First-principles data

Al5P4Bi (I-4) by PET-OMat-S (machine-learned potential) → lowest optical phonon at the zone centre (negative if imaginary) 96.07 cm⁻¹
ordered Ga0.5Al1.5S3 (R3), +1.6% equibiaxial strain in (0001) by DFT-PBE → lowest optical phonon at the zone centre (negative if imaginary) 105.8 cm⁻¹, mean electronic relative permittivity 8.139, long-wavelength refractive index (mean over directions) 2.853
spinel cadmium gallium oxide, +1% equibiaxial strain in (001) by DFT (r2SCAN) → lowest optical phonon at the zone centre (negative if imaginary) 129.1 cm⁻¹, mean electronic relative permittivity 4.124, long-wavelength refractive index (mean over directions) 2.031
InGa2As3 (I-4m2), -1.2% biaxial strain in the (001) plane by PET-OMAD-S (machine-learned potential) → lowest optical phonon at the zone centre (negative if imaginary) 51.21 cm⁻¹
GeSi2C3 (P63mc) by DFT-PBEsol → lowest optical phonon at the zone centre (negative if imaginary) 102.2 cm⁻¹, mean electronic relative permittivity 7.451, long-wavelength refractive index (mean over directions) 2.730, birefringence (extraordinary less ordinary index) 0.053
beta-tin elemental silicon, uniaxial strain ε = +1.2% along [110] by GFN1-xTB (tight binding) → lowest optical phonon at the zone centre (negative if imaginary) 126.7 cm⁻¹
ordered Ge0.875Si0.125 (P3m1), uniaxial [11-20] strain of -2.25%, laterally clamped by DFT (r2SCAN) → lowest optical phonon at the zone centre (negative if imaginary) 52.33 cm⁻¹
Ni4GeSi3 (R3) by DFT-PBE → lowest optical phonon at the zone centre (negative if imaginary) 99.78 cm⁻¹
WC-type NbN (P-6m2), -1.6% biaxial strain in the (0001) plane by DFT-PBE → lowest optical phonon at the zone centre (negative if imaginary) 524.3 cm⁻¹
TiRuO4 (P-421m), uniaxial strain ε = -1% along [001] by DFT-PBE → lowest optical phonon at the zone centre (negative if imaginary) 108.1 cm⁻¹
InGaN2 (P3m1), +1% biaxial strain in the (0001) plane by PET-OMat-S (machine-learned potential) → lowest optical phonon at the zone centre (negative if imaginary) 112.4 cm⁻¹
ordered In0.5Al0.5P (P-4m2), +0.5% equibiaxial strain in (001) by DFT-PBE → lowest optical phonon at the zone centre (negative if imaginary) 100.8 cm⁻¹, mean electronic relative permittivity 9.479, long-wavelength refractive index (mean over directions) 3.079 [lab value: In0.5Al0.5P (alloy, F-43m): refractive index 2.9251 (film, at 1735.21 nm, spectroscopic ellipsometry at 1.735 µm)]
Mg2PbSe2S (Cmc21) by PET-OMAD-S (machine-learned potential) → lowest optical phonon at the zone centre (negative if imaginary) 34.85 cm⁻¹
vacancy-ordered double perovskite cesium chlorostannate by DFT-PBE → lowest optical phonon at the zone centre (negative if imaginary) 40.95 cm⁻¹, mean electronic relative permittivity 2.703, long-wavelength refractive index (mean over directions) 1.644, birefringence (extraordinary less ordinary index) 0.000 [lab value: refractive index 1.672 (powder, at 589 nm, grain immersion in white light)]
Ge3Si (P63mc), -2.4% biaxial strain in the (0001) plane by MACE-MPA-0 (machine-learned potential) → lowest optical phonon at the zone centre (negative if imaginary) 57.39 cm⁻¹
ditantalum pentoxide (I4/mmm) by DFT (LDA) → lowest optical phonon at the zone centre (negative if imaginary) -180.5 cm⁻¹, mean electronic relative permittivity 4.216 [lab value: Ta2O5 (phase not stated): electronic permittivity 4.8]
MnFe3Pt2Pd2 (Pmmm) by PET-OMat-S (machine-learned potential) → lowest optical phonon at the zone centre (negative if imaginary) 82.00 cm⁻¹
tetragonal silver gallium disulfide, pressurized to 2 GPa by DFT-PBEsol → lowest optical phonon at the zone centre (negative if imaginary) 28.24 cm⁻¹
Li2CuSb (F-43m), +2% biaxial strain in the (001) plane by PET-MAD-S 1.6+D3(BJ) (machine-learned potential) → lowest optical phonon at the zone centre (negative if imaginary) 128.2 cm⁻¹
Tl2Ga2SSe3 (P3m1) by PBE+D3(BJ) → lowest optical phonon at the zone centre (negative if imaginary) 16.12 cm⁻¹
caesium calcium hydride (Pm-3m), -1% equibiaxial strain in (111) by r2SCAN+D4 → lowest optical phonon at the zone centre (negative if imaginary) 116.2 cm⁻¹, mean electronic relative permittivity 3.265, long-wavelength refractive index (mean over directions) 1.807, birefringence (extraordinary less ordinary index) 0.000
germanium(II) sulfide (R3m) by optB86b-vdW → lowest optical phonon at the zone centre (negative if imaginary) 110.6 cm⁻¹
Ag3NbS4 (P-43m) by DFT-PBEsol → lowest optical phonon at the zone centre (negative if imaginary) 50.22 cm⁻¹, mean electronic relative permittivity 5.299, long-wavelength refractive index (mean over directions) 2.302, birefringence (extraordinary less ordinary index) 0.000
TiGeO4 (Cmmm), same cell size and shape as SnGeO4 by MACE-MPA-0 (machine-learned potential) → lowest optical phonon at the zone centre (negative if imaginary) -126.2 cm⁻¹
In2GaSbN4 (P3m1) by MACE-MPA-0 (machine-learned potential) → lowest optical phonon at the zone centre (negative if imaginary) 40.41 cm⁻¹
lithium bromide, ultrathin sheet, both in-plane lattice constants changed by +3.2% by PBE+D4 → lowest optical phonon at the zone centre (negative if imaginary) 64.39 cm⁻¹
Cd5HgS3Se3 (P3m1) by DFT (r2SCAN) → lowest optical phonon at the zone centre (negative if imaginary) 18.08 cm⁻¹
HfCu2Al (P4mm) by PET-OMat-S (machine-learned potential) → lowest optical phonon at the zone centre (negative if imaginary) 117.8 cm⁻¹
ordered Sc0.5Ga0.5N (R-3m) by DFT-PBE → lowest optical phonon at the zone centre (negative if imaginary) 125.5 cm⁻¹, mean electronic relative permittivity 9.060
BaSnO2 (P4/nmm) by vdW-DF-C09 → lowest optical phonon at the zone centre (negative if imaginary) -130.5 cm⁻¹
C (Fd-3m), +5.4% shear strain between [110] and [001] by DFT-PBEsol → lowest optical phonon at the zone centre (negative if imaginary) 1239 cm⁻¹, mean electronic relative permittivity 5.890, long-wavelength refractive index (mean over directions) 2.427 [lab value: unstrained C (Fd-3m): electronic permittivity 5.7; unstrained C (diamond, Fd-3m): refractive index 2.4173 (at 589 nm, 298 K)]
InSbSTe2, ultrathin sheet by DFT-PBEsol → lowest optical phonon at the zone centre (negative if imaginary) 13.35 cm⁻¹